Simulation summary

compound	space group	case	method	remark	result	measured
Zn3Mg2O5	#44	(001) plane strained biaxially by -2.25%	PET-OMAD-S (machine-learned potential)	-	E_strain 4.193 meV atom⁻¹; mean in-plane stress (negative in compression) -2.558 GPa	-
Zn3CdO4	#8	-	DFT (PBEsol)	-	mean atomic volume 12.9 Å^3/atom	-
AlZnRe2Mo2	#8	(100) plane strained biaxially by +2.4%	DFT (PBEsol)	-	maximum first-shell Zn–neighbour separation r_max 3.250 angstrom; relative change in the (100) interplanar spacing -2.694 %	-
TaBiSr2O6	#38	-	DFT (r2SCAN)	-	formation energy from the elements -2.62 eV/atom	-
HgKSb	#194	uniaxial strain ∥ [1-100]: -3%	PET-OMAD-S (machine-learned potential)	-	E_strain 6.548 meV atom⁻¹; σ (uniaxial, tension positive) -2.027 GPa	-
Al2CTe	#160	-	DFT (PBE)	-	formation energy from the elements -0.01 eV/atom	-
Li2TiO3	C2/c	-	DFT-LDA	-	effective mass of electrons 0.88 m_e	-
TiNbRuAl	F-43m	at 5 GPa	DFT (PBE)	-	a-axis lattice constant 6.276 angstrom; theoretical density 7.223 g/cc; average nearest-neighbor distance 2.718 angstrom; minimum first-shell coordination distance d_min of Ti 2.718 angstrom; maximum first-shell Ti–neighbour separation r_max 2.718 angstrom; relative change in volume ΔV/V0 -2.766 %	-
Pb7S6Se	#12	ε = +2% along [001], all other strain components zero	mBJ	-	hole effective mass (harmonic mean over directions) 0.201 m_e	-
ZrPbCu2S4	#6	-	PET-OMat-S (machine-learned potential)	-	G_VRH 30.34 GPa; Young's modulus E in the Hill approximation 77.87 GPa; Poisson's ratio νH in the Hill approximation 0.283; isotropic aggregate VP 4.213 km s⁻¹; vt (polycrystal) 2.317 km s⁻¹; θD^el 281.7 K	-
face-centered cubic tantalum	-	-	DFT-LDA	doubtful: the cell is unstable against strain in DFT	single-crystal elastic constant C11 81.12 GPa; single-crystal elastic constant C12 276.2 GPa; single-crystal elastic constant C44 25.53 GPa	-
BaSrTi2O6 (BST50)	#123	(110) plane strained biaxially by +3.6%	DFT (PBEsol)	-	computed minimum direct band gap 1.723 eV	BaSrTi2O6 (alloy, Pm-3m): smallest direct gap = 3.96 eV (film, optical transmittance)